GGA-PBEsol gives CsCl-type ScMg (-0.8% [110] uniaxial strain) a calculated band gap of 0.00 eV.

GGA-PBEsol predicts that MnMg$_{6}$O$_{8}$ in No. 225 has a calculated band gap of 2.25 eV.

HSE06@PBE gives ordered Ge$_{0.5}$Si$_{0.5}$O$_{2}$ in No. 1 (P1-type order, 50% pairs of dissimilar atoms) a calculated band gap of 5.91 eV.

GGA-PBEsol predicts that zincblende aluminum arsenide (-4.5% biaxial strain in (001), no Poisson relaxation) has a calculated band gap of 1.01 eV. As measured, unstrained AlAs (F-43m) has a band gap of 2.17 eV (298 K).

rVV10 predicts that GeBiSb$_{3}$S$_{7}$ in No. 156 has a calculated band gap of 0.43 eV.

GGA-PBE gives Al$_{2}$YLaO$_{6}$ in No. 155 ((0001) biaxial strain, ε = -0.8%) a calculated band gap of 4.59 eV.

HSE predicts that ordered PbS$_{0.5}$Se$_{0.5}$ in No. 59 (at 1.5 gigapascals) has a calculated band gap of 0.77 eV. Experiment gives PbS0.5Se0.5 (alloy, Fm-3m) at ambient pressure a band gap of 0.33 eV (300 K).

HSE predicts that ordered Cd$_{0.5}$Zn$_{0.5}$S in No. 115 has a calculated band gap of 2.14 eV.

GW (G₀W₀@PBEsol) predicts that GaAlCs$_{2}$S$_{4}$ in No. 5 ((001) biaxial strain, ε = +1.2%) has a calculated band gap of 4.93 eV.

HSE06@PBE gives hexagonal diamond Si in P63/mmc a calculated band gap of 1.01 eV. In experiments on it, the optical gap is 1.2 eV (4H, single crystal).

GGA-PBEsol predicts that Ni$_{4}$Fe$_{3}$ in No. 12 ((100) biaxial strain, ε = -3%) has a calculated band gap of 0.00 eV.

r²SCAN predicts that Ga$_{2}$BAs$_{3}$ in No. 156 (at 1.5 gigapascals) has a calculated band gap of 0.37 eV.